| Formula | Space group | experiment | Theory | Average volume per atom [A^3/atom] |
|---|---|---|---|---|
| ferroelectric lithium metatantalate | - | volume 10.56 Å³/atom (diffraction) | SevenNet-0+D3(BJ) (machine-learned potential) | 10.6 |
| YZnAsO | P4/nmm | - | DFT (PBE) | 17.6 |
| PdSn₄ | Ccce | volume 23.55 Å³/atom (diffraction) | PET-OMat-S (machine-learned potential) | 24.9 |
| RhPt | P4/mmm | - | MACE-MPA-0 (machine-learned potential) | 14.9 |
| FeCo₂Ni | P4/mmm | - | MEAM (force field) | 11.3 |
| NaLi₃Cu₄O₄ | Imm2 | - | DFT (r2SCAN) | 12.4 |
| L12 PdAu₃ | Pm-3m | - | DFT (PBE) | 17.4 |
| Li₂Nb₂N₃F₃ | C2 | - | DFT (r2SCAN) | 11.7 |
| Si3C2Ge | Imm2 | - | MACE-MPA-0 (machine-learned potential) | 13.3 |
| ScZn₃ | P6₃/mmc | - | PET-OMAD-S (machine-learned potential) | 15.7 |
| CuRu | P4/mmm | - | DFT (PBEsol) | 12.6 |
| MoWReS6 | Cm | - | rev-vdW-DF2 | 17.7 |